rVV10 predicts that Mn2GeCl6 [No. 12] (on the lattice of Mn2GeBr6) has a largest on-site spin moment of 4.521 μ_B.
optB88-vdW predicts that Cu2NiMoO6 [No. 146] has a magnetic moment per atom of 0.14 μ_B/atom.
Measurements on CsNiF3 (P63/mmc) find a volume of 17.60 Å³/atom (diffraction). PBEsol gives hexagonal caesium nickel fluoride (no spin) a V/N of 17.0 Å^3/atom.
PBEsol gives Sr4Al5Zn [No. 38] (remark: doubtful: it relaxed to a cell whose proportions differ from the given one's by over 8%) a lowest zone-center optical phonon frequency (negative if imaginary) of 55.01 cm-1.
PBEsol predicts that Hf4NbN4 [No. 87] has a C33 of 519.6 GPa, a C44 of 124.3 GPa, a Poisson's ratio (Voigt–Reuss–Hill average) of 0.254, a v_L (polycrystal) of 5.951 km s⁻¹, an aggregate shear-wave velocity V_S of 3.420 km s⁻¹ and a Debye characteristic temperature from elastic data of 489.2 K.
r2SCAN predicts that CoAg7 [No. 139] has a calculated E_g of 0.00 eV.
PBEsol predicts that Sr2W3O8 [No. 12] (-3.6% biaxial strain in the (010) plane) has a DOS within ~0.4 eV of E_F of 0.117 states/eV per atom, an elastic strain energy of 33.12 meV/atom and a half-trace of the in-plane stress tensor (compression negative) of -11.08 GPa.
SevenNet-l3i5 (machine-learned potential) predicts that HfRu2TiN2 [No. 6] has a shear modulus (VRH average) of 63.22 GPa, a Hill Young's modulus E_H of 174.0 GPa, a Poisson's ratio (Voigt–Reuss–Hill average) of 0.376, a v_L (polycrystal) of 5.575 km s⁻¹, an aggregate shear-wave velocity V_S of 2.485 km s⁻¹ and a Debye characteristic temperature from elastic data of 361.2 K.
HSE12 predicts that La4WAs2Te [No. 10] has a calculated E_g of 0.00 eV.
In experiments on WC (P-6m2), the volume is 10.38 Å³/atom (300 K, diffraction). r2SCAN gives hexagonal tungsten monocarbide a V/N of 10.4 Å^3/atom.
r2SCAN predicts that Mn4Hg2SeTe5 [No. 8] has a density ρ of 5.760 g/cc, a mean nearest-neighbour distance of 2.707 Å, a lattice parameter a of 16.60 Å, a cell parameter along the b axis of 4.508 Å, a lattice constant c of 10.69 Å and a conventional unit cell angle β of 105.4 deg.
SevenNet-0 (machine-learned potential) gives Fe3Pd3Pt2 [No. 47] (remark: without LO-TO splitting) a maximum zone-center phonon frequency (no LO-TO splitting) of 211 cm-1.
PBEsol predicts that CeSeF [No. 194] has a formation energy from the elements of -2.75 eV per atom.
r2SCAN gives MnNi5 [P-62m] (-2.25% biaxial strain in the (0001) plane) a magnetic moment per atom of 1.14 μ_B/atom.
mTASK gives C5H10CdN4O4S2 [No. 19] (at 6 GPa) a calculated minimum direct band gap of 5.376 eV.
WC predicts that Y4Ag3Zn [No. 123] (+2% biaxial strain in the (001) plane) has a DOS within ~0.2 eV of E_F of 0.728 states/eV per atom.
HSE06 gives NaKIn2O2 [No. 8] a calculated E_g of 0.56 eV.
GAM predicts that Mg5Se4Te [R3m] has a formation energy from the elements of -0.73 eV per atom.
TASK gives Ag2BaNb2O7 [No. 139] an electron effective mass of 0.53 m_0.
r2SCAN gives Ni3P2 [P-4m2] a V/N of 12.0 Å^3/atom.
SevenNet-0 (machine-learned potential) predicts that OsTlBr6 [No. 166] (-1.5% uniaxial strain along [11-20]) has a V/N of 35.2 Å^3/atom.
Measurements on unstrained SrTiO3 (perovskite, I4/mcm) find a band gap of 3.26 eV (single crystal, 3 K, optical absorption). PBEsol0 predicts that tetragonal SrTiO3 [I4/mcm] (-3% biaxial strain in the (001) plane) has a calculated E_g of 4.33 eV.
In the lab, KInSe2 (C2/c) shows a volume of 31.17 Å³/atom (diffraction). LDA gives KInSe2 [No. 122] (remark: doubtful: it relaxed to a cell whose proportions differ from the given one's by over 8%) a V/N of 30.2 Å^3/atom.
PBEsol gives PdAgZnAl [No. 216] a lowest zone-center optical phonon frequency (negative if imaginary) of 118.2 cm-1.
PET-OMat-S (machine-learned potential) gives Ta2HfSiC4 [P3m1] (on the lattice of Ta2TiSiC4) a C44 of 42.50 GPa, a Poisson's ratio (Voigt–Reuss–Hill average) of 0.387, a v_L (polycrystal) of 5.458 km s⁻¹, an aggregate shear-wave velocity V_S of 2.342 km s⁻¹ and a Debye characteristic temperature from elastic data of 334.4 K.
RPA@r²SCAN gives Al2CsAgO4 [No. 187] a formation energy from the elements of -2.06 eV per atom.
In the lab, SnO (P4/nmm) shows a formation enthalpy of -280.7 kJ/mol (298 K). rev-vdW-DF2 predicts that SnO (tin(II) oxide) [No. 31] has a formation energy from the elements of -1.37 eV per atom.
HSE06 predicts that Li3AsO4 (lithium orthoarsenate) [No. 218] has an optical absorption threshold at 10 per micron of 6.877 eV, a 589 nm reflectivity of 5.955 %, an index of refraction n for 589 nm light of 1.646, an extinction coefficient k at 589 nm of 0.000, an index of refraction n for 193 nm light of 1.938 and an extinction coefficient k at 193 nm of 0.002.
PET-OMat-S (machine-learned potential) predicts that La8P3NS3 [R-3m] (-2% biaxial strain in the (10-10) plane) has an elastic strain energy of 9.258 meV/atom and a half-trace of the in-plane stress tensor (compression negative) of -2.591 GPa.
r2SCAN gives Ru4Cu2NiAl7 [No. 12] (remark: doubtful: it includes the strain energy of another functional's geometry) a formation energy from the elements of -0.64 eV per atom.
rSCAN gives SbP (antimony monophosphide) [No. 12] a DOS within ~0.2 eV of E_F of 0.209 states/eV per atom and a Fermi-surface average of v_F of 10.52 10⁵ m/s.
HSE06+D3 gives Xe (xenon) [No. 194] a V/N of 72.2 Å^3/atom.